Crystal, Symmetry, Case, Functional, Remark, Result, lab value
BAl6P2As5, Imm2, +0.5% biaxial strain in the (001) plane, r2SCAN, -, electron effective mass 0.35 m_e, -
trigonal HgCdSeTe, P3m1, uniaxial strain ε = +2.4% along [11̄00], r2SCAN, -, volume 32.6 Å³/atom, -
trigonal WMoSSe₂Te, P3m1, "(0001) biaxial strain, ε = -2%", PET-MAD-S 1.6+D3(BJ) (machine-learned potential), -, "energy relative to the unstrained cell 11.02 meV/atom; mean in-plane stress, positive in tension -4.331 GPa", -
hexagonal Sr₉Te₂SeC₉, P6̄2m, lattice parameters set to Ca₉Te₂SeC₉ values, HSE06, -, computed smallest direct gap 2.091 eV, -
tetragonal calcium lutetium oxide Ca₂Lu₂O₅, P4/mmm, -, HISS+SOC, -, lowest optical phonon at the zone centre (negative if imaginary) -169.7 cm⁻¹, -
tetragonal Zr-Rh-Al compound ZrRh₆Al, P4/mmm, -, r2SCAN, -, volume 14.5 Å³/atom, -
scheelite-type YVO4, I41/a, -, r2SCAN, -, volume 11.8 Å³/atom, YVO4 (I41/amd): volume = 13.28 Å³/atom (diffraction)
monoclinic Fe-Co-Pt-Ni compound FeCoPtNi, P2/m, "(100) biaxial strain, ε = -1%", EAM (force field), -, "energy relative to the unstrained cell 2.587 meV/atom; mean in-plane stress, positive in tension -3.692 GPa", -
rhombohedral lanthanum uranium oxide La₆UO₁₂, R3̄, "(0001) biaxial strain, ε = +1.5%", PET-MAD-S 1.6+D3(BJ) (machine-learned potential), -, "energy relative to the unstrained cell 4.925 meV/atom; mean in-plane stress, positive in tension 3.130 GPa", -
orthorhombic cobalt magnesium aluminum silicide Co₆Mg₃Al₂Si, Immm, P = 4.5 GPa, PBEsol, -, volume 11.5 Å³/atom, -
monoclinic Ba-Ir-Al-In compound Ba₂Ir₂Al₇In, P2/m, -, mBEEF, -, computed band gap 0.00 eV, -
monoclinic Ta-Nb compound Ta₂Nb₇, C2/m, -, PBEsol, -, volume 17.5 Å³/atom, -
tetragonal Nb-Ag compound Nb₅Ag₂, I4/mmm, -, r2SCAN, -, lattice constant a 3.361 Å; lattice constant c 22.11 Å; density 9.047 g/cm³; mean distance to the nearest neighbour 2.810 Å; shortest distance from Ag to its first shell of neighbours 2.804 Å; longest distance from Ag to its first shell of neighbours 3.361 Å, -
rhombohedral gold aluminum gallium oxide Au₂AlGaO₄, R3̄m, lattice parameters set to Ag₂AlGaO₄ values, HSE06, -, elastic constant C33 488.9 GPa; elastic constant C44 34.41 GPa; Poisson's ratio (Hill average) 0.329; longitudinal speed of sound in a polycrystal 5.315 km/s; transverse speed of sound in a polycrystal 2.681 km/s; elastic Debye temperature 396.1 K, -
trigonal magnesium cadmium beryllium sulfide MgCdBe₂S₄, P3m1, -, r2SCAN, -, electron effective mass 0.35 m_e, -
AuCl3, P21/c, "+1% biaxial strain in the (001) plane, other dimensions held", HSE06+D3, -, computed band gap 2.62 eV, -
monoclinic Co-Sn compound Co₇Sn₃, C2/m, -, MACE-MPA-0 (machine-learned potential), -, bulk modulus 162 GPa, -
rhombohedral Ir-Co compound Ir₃Co₄, R3m, uniaxial strain ε = -1% along [11̄00], HSE06, -, density of states within about 0.2 eV of the Fermi level 0.407 states/eV per atom; spin polarisation near the Fermi level -4.00 %; largest spin moment on one atom 2.235 μB, -
monoclinic In₃Al₂P₂N₂As, Pm, -, r2SCAN, -, lattice constant a 6.582 Å; lattice constant b 3.815 Å; lattice constant c 15.66 Å; density 4.801 g/cm³; mean distance to the nearest neighbour 2.193 Å; β of the conventional cell 97.58 °, -
orthorhombic In₂Sb₂B₃N₇, Imm2, lattice parameters set to In₂Al₂B₃N₇ values, r2SCAN, -, density of states within about 0.4 eV of the Fermi level 0.095 states/eV per atom, -
tetragonal manganese ruthenium arsenide MnRu₂As, P4/mmm, 120° spin spiral, HISS, -, computed band gap 0.00 eV, -
orthorhombic scandium yttrium gallium nitride ScY₂Ga₂N₅, Imm2, -, vdW-DF-C09, -, volume 14.6 Å³/atom, -
monoclinic nitrogen, C2/c, -, LDA, doubtful, hole mass (harmonic mean over directions) 5.252 m_e, -
Li4OBr2, I4/mmm, +1% biaxial strain in the (110) plane, r2SCAN, -, "hole mass (harmonic mean over directions) 2.614 m_e; mean in-plane stress, positive in tension 0.812 GPa", -
orthorhombic chromium iron hydride CrFeH, Pmma, -, PBEsol, -, elastic Debye temperature 815.2 K, -
trigonal cesium manganese vanadium fluoride CsMnVF₆, P312, -, MACE-MPA-0 (machine-learned potential), -, elastic constant C44 2.54 GPa; Poisson's ratio (Hill average) 0.315; longitudinal speed of sound in a polycrystal 2.922 km/s; transverse speed of sound in a polycrystal 1.518 km/s; elastic Debye temperature 182.9 K, -
cubic iron monoaluminide, Pm3̄m, uniaxial strain ε = -1% along [110], r2SCAN+SOC, -, "density of states within about 0.2 eV of the Fermi level 1.048 states/eV per atom; largest spin moment on one atom 0.877 μB; largest orbital moment on one atom, in size 0.046 μB", unstrained FeAl (Pm-3m): ordered moment = 0 μB (for Fe)
trigonal Si₃GeSn₂, P3m1, "(0001) biaxial strain, ε = -2%", mBEEF, -, density of states within about 0.4 eV of the Fermi level 0.158 states/eV per atom, -
monoclinic V-Nb compound V₃Nb₇, C2/m, -, r2SCAN, -, mean distance from the V site to its 8 nearest neighbours 2.778 Å, -
orthorhombic barium tungsten nitride Ba₃WN₃, Cmcm, -, PBEsol, -, computed band gap 0.00 eV, -
AlN, Fm-3m, "+1.5% uniaxial strain along [001], other dimensions held", LDA, -, electron effective mass 0.40 m_e, -
tetragonal Nb-Mo-Ir compound Nb₂MoIr, P4/mmm, -, OFR2, -, formation energy -0.31 eV/atom, -